Simulation summary

DFT-LDA gives HfZrTiN3 in Imm2 (+1.5% uniaxial strain along [100]) a density of states within about 0.2 eV of the Fermi level of 0.373 states/eV per atom.

DFT (PBEsol) gives Mo<sub>3</sub>IrCuAl<sub>3</sub> in P3m1 a density of states within about 0.2 eV of the Fermi level of 0.541 states/eV per atom.

rVV10 predicts that HfNbN<sub>2</sub> in P4/mmm has a density of states within about 0.2 eV of the Fermi level of 0.464 states/eV per atom and a mean Fermi velocity of 7.979 10⁵ m/s.

DFT (PBEsol) predicts that PdPt<sub>3</sub>SiGe<sub>3</sub> in Pm has a density of states within about 0.2 eV of the Fermi level of 0.272 states/eV per atom.

DFT (PBEsol) gives Pt<sub>6</sub>GeSi<sub>2</sub> in P-62m (-1% uniaxial strain along [11-20]) a density of states within about 0.2 eV of the Fermi level of 0.210 states/eV per atom, an energy relative to the unstrained cell of 0.266 meV/atom and a uniaxial stress, positive in tension of -0.611 GPa.

Experimentally, unstrained NiFe (alloy, Fm-3m) has an ordered moment of 2.6 μB (for Fe, neutron diffuse scattering). DFT (PBE) predicts that NiFe in R-3m (+0.5% biaxial strain in the (0001) plane) has a density of states within about 0.2 eV of the Fermi level of 0.933 states/eV per atom, a mean Fermi velocity of 3.390 10⁵ m/s, a spin polarisation near the Fermi level of -63.50 %, a largest spin moment on one atom of 2.576 μB and a mean in-plane stress, positive in tension of 1.729 GPa.

r2SCAN meta-GGA gives AgGaTeSe in Pm a density of states within about 0.2 eV of the Fermi level of 0.355 states/eV per atom.

DFT-LDA gives CoAl<sub>7</sub> in Pmmm (+1.5% biaxial strain in the (001) plane, other dimensions held) a density of states within about 0.2 eV of the Fermi level of 0.352 states/eV per atom, an energy relative to the unstrained cell of 5.028 meV/atom and a mean in-plane stress, positive in tension of 3.624 GPa.

DFT (PBEsol) predicts that WPtNi in Imm2 (+1.2% shear strain between [001] and [100]) has a density of states within about 0.2 eV of the Fermi level of 0.580 states/eV per atom, a mean Fermi velocity of 4.577 10⁵ m/s, an energy relative to the unstrained cell of 0.504 meV/atom and a shear stress of 0.984 GPa.

AM05 predicts that TaCo<sub>2</sub>Al in P4/mmm has a density of states within about 0.2 eV of the Fermi level of 0.727 states/eV per atom and a mean Fermi velocity of 3.693 10⁵ m/s.

PBE+D3(BJ) gives GaSe in F-43m a density of states within about 0.2 eV of the Fermi level of 0.745 states/eV per atom, a mean Fermi velocity of 4.121 10⁵ m/s and an energy relative to the P-6m2 structure of 380.9 meV/atom.

WC gives GaC in P6<sub>3</sub>/mmc a density of states within about 0.2 eV of the Fermi level of 0.393 states/eV per atom.